First-principles data

With r2SCAN with independent particles and HSE06's gap, where absorption reaches 1 per μm, we obtain for α-B3BiO6 (No. 5) (using the r²SCAN-relaxed structure) (remark: by direct transitions alone, 0.57 eV above the indirect gap) a calculated optical gap of 5.85 eV. In experiments on B3BiO6 (C2), the band gap is 4.55 eV (single crystal).

With G0W0 and the Bethe-Salpeter equation, for the lowest exciton, which may be dark or indirect, we obtain for B3CsGeO7 (No. 33) (using the r²SCAN-relaxed structure) a calculated optical gap of 7.02 eV. Experimentally, it has a band gap of 5.76 eV.

With G0W0 and the Wannier-Mott model, for the lowest exciton, which may be dark or indirect, we obtain for GeIn2Li2Se6 (No. 9) (based on the r²SCAN-rVV10 crystal structure) (remark: with the binding by the Wannier–Mott model) a calculated optical gap of 2.62 eV. Measurements on it find a band gap of 2.3 eV (powder).

With G0W0 and the Bethe-Salpeter equation, for the lowest exciton, which may be dark or indirect, we obtain for rock salt ClLi (using the r²SCAN-relaxed structure) a calculated optical gap of 8.61 eV. When it is measured, the band gap is 9.4 eV.

Calculations on chalcopyrite CuGaS2 (No. 122) (using the r²SCAN-relaxed structure) with r2SCAN with independent particles and HSE06's gap, where absorption reaches 1 per μm yield a calculated optical gap of 2.26 eV. Measurements on CuGaS2 (I-42d) find a band gap of 2.43 eV (chalcopyrite).

Calculations on empressite (AgTe) (based on the r²SCAN-rVV10 crystal structure) with r2SCAN+rVV10 with independent particles and HSE06's gap, where absorption reaches 1 per μm yield a calculated optical gap of 0.95 eV. In experiments on it, the band gap is 0.73 eV (orthorhombic).

With G0W0 and the Wannier-Mott model, for the lowest exciton, which may be dark or indirect, we obtain for erlichmanite (OsS2) (using the r²SCAN-relaxed structure) (remark: estimated for the indirect exciton, with the direct one at 0.78 eV, and with the binding by the Wannier–Mott model) a calculated optical gap of 0.45 eV. Measurements on it find an optical gap of 2.0 eV (pyrite, polycrystal).

With r2SCAN with independent particles and HSE06's gap, where absorption reaches 1 per μm, we obtain for chalcopyrite CuGaSe2 (I-42d) (on the r2SCAN structure) a calculated optical gap of 1.44 eV. As measured, CuGaSe2 (I-42d) has a band gap of 1.63 eV (chalcopyrite, 298 K).

Calculations on rock salt BrLi (using the r²SCAN-relaxed structure) with G0W0 and the Bethe-Salpeter equation, for the lowest exciton, which may be dark or indirect yield a calculated optical gap of 7.17 eV. In experiments on it, the band gap is 7.6 eV (rock salt, mostly low-temperature values).

With G0W0 and the Wannier-Mott model, for the lowest exciton, which may be dark or indirect, we obtain for zinc blende BP (using the r²SCAN-relaxed structure) (remark: estimated for the indirect exciton, with the direct one at 4.49 eV, and with the binding by the Wannier–Mott model) a calculated optical gap of 2.12 eV. In the lab, BP (F-43m) shows a band gap of 2.0 eV (adamantine, 300 K).

Calculations on ilmenite-type NiO3Ti (geometry optimized at the r²SCAN+U level) with r2SCAN+U with independent particles and HSE06's gap, where absorption reaches 1 per μm yield a calculated optical gap of 4.30 eV.

With r2SCAN+U+rVV10 with independent particles and G0W0's gap, where absorption reaches 1 per μm, we obtain for orthorhombic CuGeO3 (No. 51) (structure optimized with r2SCAN+rVV10+U) (remark: by direct transitions alone, 0.40 eV above the indirect gap) a calculated optical gap of 3.91 eV. In experiments on it, the optical gap is 3.5 eV (roughly, at an unstated temperature, from the absorption edge).

Calculations on Ag2KS3Sb (No. 2) (using the r²SCAN-relaxed structure) with r2SCAN with independent particles and HSE06's gap, where absorption reaches 1 per μm yield a calculated optical gap of 2.74 eV.

Calculations on orthorhombic I (based on the r²SCAN-rVV10 crystal structure) with G0W0 and the Bethe-Salpeter equation, for the lowest exciton, which may be dark or indirect (remark: estimated for the indirect exciton, with the direct one at 1.89 eV) yield a calculated optical gap of 1.63 eV. Experimentally, I (Cmce) has a band gap of 1.3 eV.

Calculations on GeP4Rb4Se12 (No. 29) (based on the r²SCAN-rVV10 crystal structure) with r2SCAN+rVV10 with independent particles and HSE06's gap, where absorption reaches 1 per μm yield a calculated optical gap of 2.32 eV. In experiments on GeP4Rb4Se12 (orthorhombic), the band gap is 2.0 eV.

With G0W0 and the Bethe-Salpeter equation, for the lowest exciton, which may be dark or indirect, we obtain for vacancy-ordered double perovskite Br6Rb2Sn (based on the r²SCAN-rVV10 crystal structure) a calculated optical gap of 2.95 eV.

Calculations on hexagonal AlO3Y (No. 194) (using the r²SCAN-relaxed structure) with r2SCAN with independent particles and HSE06's gap, where absorption reaches 1 per μm (remark: by direct transitions alone, 0.56 eV above the indirect gap) yield a calculated optical gap of 5.91 eV.

With r2SCAN+rVV10 with independent particles and HSE06's gap, where absorption reaches 1 per μm, we obtain for K2Te (Fm-3m) (on the r2SCAN+rVV10 structure) (remark: by direct transitions alone, 0.06 eV above the indirect gap) a calculated optical gap of 3.06 eV.

With r2SCAN with independent particles and HSE06's gap, where absorption reaches 1 per μm, we obtain for AgTaO3 (R3c) (on the r2SCAN structure) (remark: by direct transitions alone, 0.11 eV above the indirect gap) a calculated optical gap of 3.55 eV.

With r2SCAN+rVV10 with independent particles and HSE06's gap, where absorption reaches 1 per μm, we obtain for Ag2GeIn2Se6 (No. 9) (based on the r²SCAN-rVV10 crystal structure) a calculated optical gap of 1.65 eV. In the lab, Ag2GeIn2Se6 (Cc) shows an optical gap of 1.59 eV (single crystal, 200 K).

With G0W0 and the Bethe-Salpeter equation, for the lowest exciton, which may be dark or indirect, we obtain for S4TaTl3 (No. 217) (based on the r²SCAN-rVV10 crystal structure) a calculated optical gap of 3.46 eV. In the lab, S4TaTl3 (I-43m) shows an optical gap of 2.6 eV (optical transmittance edge).

With r2SCAN+rVV10 with independent particles and HSE06's gap, where absorption reaches 1 per μm, we obtain for CsCu2I3 (No. 63) (based on the r²SCAN-rVV10 crystal structure) a calculated optical gap of 3.70 eV.

Calculations on O6RbScSe2 (No. 186) (using the r²SCAN-relaxed structure) with r2SCAN with independent particles and HSE06's gap, where absorption reaches 1 per μm yield a calculated optical gap of 6.13 eV. Experimentally, it has an optical gap of 4.9 eV (298 K, UV-vis diffuse reflectance).

With G0W0 and the Bethe-Salpeter equation, for the lowest exciton, which may be dark or indirect, we obtain for HgCl (I4/mmm) (on the r2SCAN+rVV10 structure) (remark: estimated for the indirect exciton, with the direct one at 3.96 eV) a calculated optical gap of 3.42 eV. Experimentally, it has a band gap of 3.5 eV.

Calculations on paramelaconite (Cu4O3) (using the r²SCAN-relaxed structure) with r2SCAN with independent particles and HSE06's gap, where absorption reaches 1 per μm yield a calculated optical gap of 2.57 eV. Experiment gives Cu4O3 (I41/amd) a band gap of 1.5 eV (film, optical absorption).

With r2SCAN with independent particles and HSE06's gap, where absorption reaches 1 per μm, we obtain for skutterudite CoAs3 (Im-3) (on the r2SCAN structure) a calculated optical gap of 0.71 eV. Experimentally, it has a band gap of 0.18 eV (skutterudite, polycrystal, hot-pressed, thermal gap from resistivity).

Calculations on defect chalcopyrite Ga2S4Zn (using the r²SCAN-relaxed structure) with r2SCAN with independent particles and HSE06's gap, where absorption reaches 1 per μm yield a calculated optical gap of 3.57 eV.

Calculations on monoclinic LaO4V (using the r²SCAN-relaxed structure) with r2SCAN with independent particles and HSE06's gap, where absorption reaches 1 per μm (remark: by direct transitions alone, 0.10 eV above the indirect gap) yield a calculated optical gap of 5.25 eV. In the lab, it shows a band gap of 3.5 eV (monoclinic monazite, powder).

With r2SCAN with independent particles and HSE06's gap, where absorption reaches 1 per μm, we obtain for celestine (SrSO4) (Pnma) (on the r2SCAN structure) (remark: by direct transitions alone, 0.78 eV above the indirect gap) a calculated optical gap of 8.87 eV.

With G0W0 and the Wannier-Mott model, for the lowest exciton, which may be dark or indirect, we obtain for CdP2Si chalcopyrite (using the r²SCAN-relaxed structure) (remark: with the binding by the Wannier–Mott model) a calculated optical gap of 2.10 eV. In the lab, it shows a band gap of 2.2 eV (chalcopyrite, 298 K).

With r2SCAN with independent particles and HSE06's gap, where absorption reaches 1 per μm, we obtain for spinel CdCr2Se4 (using the r²SCAN-relaxed structure) (remark: by direct transitions alone, 0.70 eV above the indirect gap) a calculated optical gap of 1.96 eV. Measurements on CdCr2Se4 (Fd-3m) find a band gap of 1.32 eV (spinel).

Calculations on Cs2HgSe8Sn3 (No. 19) (based on the r²SCAN-rVV10 crystal structure) with r2SCAN+rVV10 with independent particles and HSE06's gap, where absorption reaches 1 per μm yield a calculated optical gap of 1.95 eV. In the lab, Cs2HgSe8Sn3 (P212121) shows a band gap of 1.96 eV (orthorhombic).